Simulation summary

Task: estimate the r²SCAN result for Zr3Sc3Ru2Rh4 (I4/mmm).
Answer: volume 17.0 Å³ per atom

Q: What does MS-B86bl give for Mn5Fe3N2 (I4/mmm)?
A: The volume is 11.7 Å³ per atom.

Task: estimate the BEEF-vdW result for MgCd2ZnTe4 (Cm).
Answer: volume 34.9 Å³ per atom

Task: estimate the r²SCAN result for Ba2Sr2CuPdO4Se2 (I-4m2).
Answer: volume 19.6 Å³ per atom

Q: What does GGA-PBEsol give for BaSr3Cu4Sb4 (C2/m)?
A: The volume is 25.9 Å³ per atom.

Task: estimate the r2SCAN+D3(BJ) result for Cu2HgZrSe2Te2 (Fmm2) (-1% biaxial strain in the (100) plane).
Answer: volume 26.5 Å³ per atom

Task: estimate the TPSS result for Rb2AuF (R-3m).
Answer: volume 32.2 Å³ per atom

Q: What does HSE12 give for Co7Ga (Fm-3m) (remark: doubtful: the cell isn't fully relaxed)?
A: The volume is 12.3 Å³ per atom.

Q: What does DFT-LDA give for ZrSe5 (Cmcm) (-1.6% uniaxial strain along [001])?
A: The volume is 24.7 Å³ per atom.

Task: estimate the GGA-PBEsol result for Ga3AlP2As2 (P3m1) (+0.8% uniaxial strain along [1-100]).
Answer: volume 21.5 Å³ per atom

When Te3SeO8 (P-1) is measured, the volume is 14.64 Å³/atom (diffraction).
Task: estimate the GGA-PBEsol result for Te3SeO8 (C2).
Answer: volume 14.4 Å³ per atom

Task: estimate the DFT-LDA result for WH (P63/mmc) (-1.5% biaxial strain in the (0001) plane).
Answer: volume 8.4 Å³ per atom

Task: estimate the r²SCAN result for Ga2AlP2As (I-4m2) (at 4 GPa).
Answer: volume 20.2 Å³ per atom

In experiments on unstrained Ir (Fm-3m), the volume is 14.15 Å³/atom (diffraction).
Task: estimate the vdW-DF2 result for fcc Ir (Fm-3m) (+0.8% biaxial strain in the (111) plane).
Answer: volume 16.0 Å³ per atom

Q: What does PET-OMat-S (machine-learned potential) give for HgGa2Se4 (P-42m)?
A: The volume is 27.2 Å³ per atom.

Q: What does r2SCAN0 give for ScPS (P4/nmm)?
A: The volume is 16.5 Å³ per atom.

Q: What does HSEsol give for MAX-phase Mo2GaC (+2% biaxial strain in the (0001) plane)?
A: The volume is 13.0 Å³ per atom.

Task: estimate the r²SCAN result for Ti2Pt2NiCuAl2 (P-4m2) (-2% uniaxial strain along [001]).
Answer: volume 14.1 Å³ per atom

Task: estimate the MACE-MPA-0+D3(BJ) (machine-learned potential) result for ScAl3Ga2N6 (P3m1).
Answer: volume 11.4 Å³ per atom

Task: estimate the r2SCAN+D3(BJ) result for Mg2CdZnSe4 (I-42m).
Answer: volume 25.5 Å³ per atom

As measured, unstrained LaInO3 (Pnma) has a volume of 13.97 Å³/atom (295 K, diffraction).
Q: What does r²SCAN give for LaInO3 (P63/mmc) (-2.4% biaxial strain in the (0001) plane)?
A: The volume is 15.4 Å³ per atom.

Task: estimate the HSE result for K3ZnF6 (P-1) (+1.5% biaxial strain in the (001) plane).
Answer: volume 17.0 Å³ per atom

Q: What does HSE give for PtHg2Zn3 (P4/mmm)?
A: The volume is 17.5 Å³ per atom.

Q: What does EAM (force field) give for CuAg (P-6m2)?
A: The volume is 14.9 Å³ per atom.

Q: What does PET-MAD-S 1.6 (machine-learned potential) give for ordered Rb0.2K0.8F (C2/m)?
A: The volume is 19.5 Å³ per atom.

In experiments on unstrained VNi2 (Immm), the volume is 11.57 Å³/atom (diffraction).
Q: What does MEAM (force field) give for Pt2Mo-type VNi2 (Immm) (-1.6% biaxial strain in the (001) plane) (remark: doubtful: it relaxed to a cell whose proportions differ from the given one's by over 8%)?
A: The volume is 11.9 Å³ per atom.

Q: What does BEEF-vdW give for Li2H6PtO6 (P-3)?
A: The volume is 8.1 Å³ per atom.

Task: estimate the AM05 result for MgCd3O4 (P-43m).
Answer: volume 15.1 Å³ per atom

In experiments on PdCu3 (Pm-3m), the volume is 12.56 Å³/atom (diffraction).
Task: estimate the GGA-PBEsol result for Cu3Au-type PdCu3.
Answer: volume 12.3 Å³ per atom

Q: What does GGA-PBEsol give for In4AlAsSb4 (R3m)?
A: The volume is 32.2 Å³ per atom.

Q: What does rVV10 give for ReMo3S4Se2Te2 (P3m1)?
A: The volume is 21.2 Å³ per atom.

Q: What does rev-vdW-DF2 give for In4AsPBi2 (I-4)?
A: The volume is 32.9 Å³ per atom.